DFT results

Compound	Symmetry	measured	Method	Remark	Result
PrPd2Ga	Pnma	-	r2SCAN, for the best-conducting or the mean polarisation	above a zero of ε1 at 1.82 eV that is too damped to count	energy ħω_pl of the lowest plasma resonance (highest-conductivity or mean polarisation) 12.27 eV
half-Heusler MgPtSb	-	-	DFT-r2SCAN	-	rms Fermi velocity 8.94 10⁵ m/s; ω_p (E ∥ a) 6.35 eV; plasma frequency ω_p along b 6.35 eV; c-axis plasma energy ħω_p 6.35 eV
orthorhombic perovskite strontium stannate	Pnma	optical gap 3.88 eV (298 K, direct allowed, undoped sample, UV-visible absorption)	DFT-HSE06	-	computed energy band gap 3.53 eV
TiMo2AlC2	P63/mmc	linear thermal expansion coefficient 9 10⁻⁶/K (polycrystal, 98.3% dense, 350 to 1100 K)	r2SCAN, quasi-harmonic to first order	-	mean linear thermal expansion coefficient at 300 K from r2SCAN 6.8 ppm/°C; mean α_L (r²SCAN, 300–1000 K) 8.05 ppm/°C; average Grüneisen parameter at 300 K (r2SCAN) 1.74; (∂P/∂T)_V at 300 K (r2SCAN) 4.61 MPa/K